DFT results

Compound  Symmetry  System  Method  Remark  Result  lab value
FeBr2  No. 164  -  OFR2  -  site-resolved spin magnetic moment of Fe 3.46 μB  ordered moment 4.4 μB (hexagonal, for Fe, neutron diffraction)
CaZn2  No. 74  -  BEEF-vdW  -  lattice parameter a 4.617 angstrom; unit-cell parameter b 7.429 angstrom; lattice parameter c 7.687 angstrom  a = 4.591, b = 7.337, c = 7.667 Å (on the paper's own axes)
Ba2B10O17  No. 2  -  r²SCANh  -  E_f -2.79 eV/atom  -
alpha-Zn3P2  P42/nmc  -  PBE  -  lattice parameter a 8.112 angstrom; lattice parameter c 11.450 angstrom  a = 8.1, c = 11.45 Å (tetragonal)
hexagonal NbSi2  -  -  r²SCAN0  -  V/N 14.3 Å3/atom  volume 14.60 Å³/atom (diffraction)
AuGa2  No. 225  -  r²SCAN, Reuss's bound at 300 K  -  bulk modulus B 80 GPa  -
C15 ZrZn2  No. 227  -  rev-vdW-DF2  -  net magnetization 0.27 μB/atom  saturation moment per atom 0.04 μB (0 K, sample A)
orthorhombic YFeO3  -  -  r²SCAN+rVV10, with HSE06's ε∞  -  static dielectric constant κ 27.7  -
YCd4O(BO3)3  Cm  -  rVV10  -  E_f -2.18 eV/atom  -
chalcopyrite AgInTe2  -  on the r2SCAN+rVV10 structure  B3LYP  -  calculated Eg (direct) 1.18 eV  smallest direct gap 1.12 eV (300 K, absorption)
LiCa3OsO6  No. 167  -  BLYP  in its own antiferromagnetic order  net magnetization 0.00 μB/atom  -
Heusler Co2TiGa  -  -  optB88-vdW  -  V/N 12.3 Å3/atom  volume 12.50 Å³/atom (diffraction)
layered perovskite Sr2RuO4  No. 139  -  MS2  -  bulk modulus B 146 GPa  -
TmAu3  No. 59  -  B3LYP  -  lattice parameter a 5.075 angstrom; unit-cell parameter b 6.315 angstrom; lattice parameter c 5.115 angstrom  a = 5.068, b = 6.03, c = 4.93 Å (diffraction, on the paper's own axes)
chalcopyrite AgGaSe2  -  -  HSEsol  -  high-frequency dielectric constant ε∞ 7.14  electronic permittivity 6.8 (298 K)
NiCr2O4  No. 227  -  B3LYP  -  site-resolved spin magnetic moment of Ni 1.65 μB; site-resolved spin magnetic moment of Cr 2.44 μB  NiCr2O4 (Fddd): ordered moment 1.83 μB (for Ni, 2 K, neutron powder diffraction), ordered moment 1.49 μB (for Cr, 2 K, neutron powder diffraction)
zinc-blende BP  No. 216  -  HSE06  -  calculated Eg (direct) 4.35 eV  BP (F-43m): smallest direct gap 4.25 eV (film, photo- and electroreflectance)
sulvanite Cu3NbS4  P-43m  -  LAK  -  calculated Eg (direct) 2.27 eV  -
CoSb3  No. 204  -  r2SCAN  -  lattice parameter a 9.061 angstrom  a = 9.039 Å (skutterudite, 298 K)
LiCaAlF6 (LiCAF)  -  -  r²SCAN0  -  single-crystal elastic constant C33 117 GPa; single-crystal elastic constant C44 55.9 GPa; single-crystal elastic constant C66 40.7 GPa  -
rock-salt CrN  -  -  vdW-DF3-opt2  the same as without the splitting, since it is a metal in vdW-DF3-opt2  highest zone-centre mode frequency (LO/TO splitting included) 547 1/cm  -
inverse spinel MgFe2O4  No. 74  -  HSE06+D3  D3 may have made this false; of the electrons alone, at long wavelengths  RI 2.16; linear birefringence 0.0674  MgFe2O4 (magnesioferrite, Fd-3m): refractive index 2.43 (at 671 nm, natural mineral, lithium light)
Rb3Sb2Br9  No. 164  -  r2SCAN  -  cohesive energy 2.66 eV/atom  -
Cs2Hg3S4  No. 72  -  HSEsol  -  calculated electronic band gap 2.78 eV  band gap 2.81 eV (direct)